Simulation summary

r²SCAN+rVV10 predicts that Ca₄P₂O (#139) has a volume of 21.4 Å³/atom. r²SCAN+rVV10 gives BiNbO4 (Cc) a volume of 13.9 Å³/atom. In the lab, BiNbO4 (P-1) shows a volume of 13.55 Å³/atom (diffraction). r2SCAN predicts that Li₆BeO₄ (#186) has a volume of 7.6 Å³/atom. r2SCAN gives InGaS₂ (#31) a volume of 23.2 Å³/atom. r2SCAN gives NaTl₂ScI₆ (#225) a volume of 41.1 Å³/atom. r²SCAN+rVV10 predicts that β-CdC₂O₄ has a volume of 11.4 Å³/atom. As measured, CdC2O4 (P21/c) has a volume of 11.66 Å³/atom (293 K, diffraction). r2SCAN predicts that CaDyReH₆ (#216) has a volume of 10.2 Å³/atom. r²SCAN+rVV10 gives RbSe (P-62m) a volume of 38.1 Å³/atom. r2SCAN gives Ba₂Sr₃Ge₃ (#108) a volume of 35.1 Å³/atom. r2SCAN gives PbF2 (P63mc) a volume of 16.8 Å³/atom. As measured, PbF2 (Fm-3m) has a volume of 17.38 Å³/atom (diffraction). r²SCAN+rVV10 predicts that Ba₃BiN (#160) has a volume of 33.5 Å³/atom. r²SCAN+D4 gives Zr4O2N3F3 (P1) a volume of 12.3 Å³/atom. r2SCAN gives ε-HfH₂ (#139) a volume of 8.6 Å³/atom. As measured, it has a volume of 8.77 Å³/atom (diffraction). r²SCAN+rVV10 predicts that LaFeN₂ (#122) has a volume of 14.1 Å³/atom. PBEsol gives LiTi3Al4 (P4/mmm) a volume of 15.6 Å³/atom. r²SCAN+rVV10 predicts that ScInPb₆ (#225) has a volume of 28.1 Å³/atom. r²SCAN+rVV10 gives Ruddlesden-Popper Ba₂PbO₄ (#139) a volume of 17.6 Å³/atom. In experiments on it, the volume is 17.53 Å³/atom (diffraction). r2SCAN predicts that Ag2Os3O9 (Im-3) has a volume of 13.9 Å³/atom. r²SCAN+rVV10 predicts that YTeSe (Immm) has a volume of 27.6 Å³/atom. r²SCAN+rVV10 gives CuGe₂O₃(PO₄) (#146) a volume of 12.7 Å³/atom. PBEsol predicts that Pd₂BeAl (#225) has a volume of 12.7 Å³/atom. r2SCAN predicts that Hf₃HgB₄ (#187) has a volume of 12.7 Å³/atom. r²SCAN+rVV10 gives Cd₂SnSiAs₄ (#82) a volume of 25.8 Å³/atom. r2SCAN gives Re₂AlSi₂ (#139) a volume of 13.3 Å³/atom. r2SCAN predicts that Ra₃Hg₂ (#127) has a volume of 45.8 Å³/atom. r2SCAN gives Li₂ZnF₄ (#12) a volume of 11.3 Å³/atom. r2SCAN predicts that SrPo₂Te₂ (#129) (spin-unpolarized) has a volume of 36.8 Å³/atom. r2SCAN gives Mn₃GaN (#221) a volume of 12.7 Å³/atom. In experiments on it, the volume is 11.85 Å³/atom (diffraction). r²SCAN+rVV10 predicts that Rb₂HfSe₃ (#148) has a volume of 30.2 Å³/atom. r2SCAN gives Ga3AsS3 (Pmn21) a volume of 22.6 Å³/atom. r²SCAN+rVV10 gives CaAlNbO5 (C2/c) a volume of 12.4 Å³/atom. r²SCAN+rVV10 predicts that NaLiS (#194) has a volume of 17.3 Å³/atom.